Within WC, ordered Ba₀.₅Ca₀.₅N₂ (space group C2) is found to have a density of states within about 0.2 eV of the Fermi level of 0.441 states/eV per atom. CoFe₃Ir₄Sr₈ (space group R3m) was studied in LDA, where its net moment equals 0.6 μB/atom. AlO₄W (space group C2/m) (+2% isotropic strain within the (100) plane) was studied in PET-MAD-S 1.6+D3(BJ) (machine-learned potential), where its volume equals 10 Å³/atom. Experiment gives unstrained AlO4W (C2/m) a volume of 9.78 Å³/atom (diffraction). O₈Pb₅S (space group P2₁/c) (+2% isotropic strain within the (001) plane) was studied in HSE06, where its calculated smallest direct gap equals 3.396 eV. AlAsB₅P₅ (space group P3m1) (-1.5% [11-20] uniaxial strain) was studied in GFN1-xTB (tight binding), where its energy relative to the unstrained cell equals 2.551 meV/atom and its uniaxial stress, positive in tension equals -4.036 GPa. ordered Cd₀.₄Zn₀.₆Se (space group I-4m2) (+2.4% isotropic strain within the (001) plane) was studied in r2SCAN, where its mean electron mass equals 0.11 m_e. Cd5ZnS3Se3 (space group P3m1) was studied in HSE06@PBE, where its calculated smallest direct gap equals 1.521 eV. Within PBEsol, Co₂Ti (space group C2/m) is found to have a calculated band gap of 0.0 eV. CaIn₂Sb (space group P4/mmm) was studied in mBEEF (remark: doubtful: it relaxed to a cell whose proportions differ from the given one's by over 8%), where its density of states within about 0.2 eV of the Fermi level equals 0.452 states/eV per atom and its mean Fermi velocity equals 7.391 10⁵ m/s. ordered GaSe₀.₅S₀.₅ (space group R3m) (R3m-type order, 33% pairs of dissimilar atoms) was studied in MS-B86bl, where its calculated band gap equals 1.6 eV. gamma′-tetracobalt nitride (+1% [001] uniaxial strain) was studied in PBEsol, where its volume equals 10 Å³/atom. Within HLE16, Na₄O₅Te (space group I4) (-0.5% isotropic strain within the (110) plane) is found to have a mean electron mass of 0.97 m_e. GePb₄S₂Se₃ (space group R-3m) was studied in HSE06, where its density equals 7.463 g/cm³, its mean distance to the nearest neighbour equals 2.956 Å, its lattice constant a equals 4.222 Å, its lattice constant c equals 51.99 Å and its mean distance from the Ge site to its 6 nearest neighbours equals 2.871 Å. Within GFN1-xTB (tight binding), bismuth diselenide (BiSe₂) (space group C2/m) (+0.75% isotropic strain within the (001) plane) is found to have an energy relative to the unstrained cell of 1.188 meV/atom and a mean in-plane stress, positive in tension of 1.065 GPa. Within PBEsol, W2Ti (space group Cmcm) is found to have a density of states within about 0.2 eV of the Fermi level of 0.851 states/eV per atom. Ni₃RuSi₅V₃ (space group R3m) was studied in PBEsol, where its calculated band gap equals 0.0 eV. Within r2SCAN, MgZr₇ (space group Immm) is found to have an energy of formation of 0.0 eV/atom. Within LDA, Al₂As₃In₄N₃ (space group P3m1) (under an applied pressure of 6 GPa) is found to have a calculated band gap of 0.0 eV. Within r2SCAN, AgCuGa₄Ni₆ (space group I4/mmm) (+3% biaxial strain in (100), no Poisson relaxation) is found to have a mean distance to the nearest neighbour of 2.483 Å, a shortest distance from Ag to its first shell of neighbours of 2.652 Å and a longest distance from Ag to its first shell of neighbours of 3.105 Å. Within HSE06, Cu₂LiY₂ (space group P4/mbm) (under an applied pressure of 2 GPa) is found to have a calculated band gap of 0.0 eV. Within HSE06, AsCaO₆Sb (space group P312) is found to have a mean electron mass of 0.42 m_e. Within PET-OMat-S (machine-learned potential), CuIr₃N (space group Pm-3m) is found to have a volume of 13 Å³/atom. Within r2SCAN, ordered W₁.₅Mo₀.₅CuAl₅ (space group P4/mmm) is found to have an energy of formation of -0.2 eV/atom. B₃ReU (space group P6₃/mmc) was studied in PBEsol, where its volume equals 11 Å³/atom. Experiment gives it a volume of 11.40 Å³/atom (diffraction).